Formula, Symmetry, expt., Theory, Volume per atom [A^3/atom]
BaPdAs, P213, -, r2SCAN, 26
orthorhombic Li₂CaMgF₆, #45, -, r2SCAN, 11
TlY2F7, Cmmm, -, r2SCAN, 17
tetragonal NdSeF, #129, -, r2SCAN, 19
hexagonal LaPdIn, #189, -, r2SCAN, 24
MgPd2Sn, Fm-3m, -, r2SCAN, 17
hexagonal LaZnGa, #186, -, PBEsol, 22
trigonal Ni₃Sb₂Se₂, #164, -, r2SCAN, 18
Th3Rh2B2C3, I4/mmm, -, r2SCAN, 15
monoclinic Hf₂Br₆Cl, #12, -, vdW-DF-cx, 30
tetragonal Ta₂NbCl₇, #139, -, r2SCAN+rVV10, 24
hexagonal KHo₂Al₇C₇, #187, -, r2SCAN, 13
orthorhombic ZnBeS₂, #26, -, r2SCAN, 17
triclinic NbSe₂Cl₂, #2, volume 23.68 Å³/atom (diffraction), r2SCAN+rVV10, 24
monoclinic LiSi₂As₃, #9, -, r2SCAN, 21
trigonal LaSiI, #164, -, r2SCAN+rVV10, 30
hexagonal LaNi₄Cu, #187, -, r2SCAN, 14
tetragonal potassium manganate(VII), #121, KMnO4 (Pnma): volume 16.20 Å³/atom (diffraction), r2SCAN+U, 18
tetragonal La₂SnSb₃, #115, -, r2SCAN+rVV10, 30
tetragonal Lu₃Zr₄Pd₈, #107, -, r2SCAN, 19
monoclinic BaCCl, #12, -, r2SCAN, 28
trigonal Ba₃HfTi₂O₉, #164, -, r2SCAN+rVV10, 13
rhombohedral LiSmS₂, #166, -, r2SCAN, 21
tetragonal BaLu₃Ir₄, #123, -, r2SCAN, 20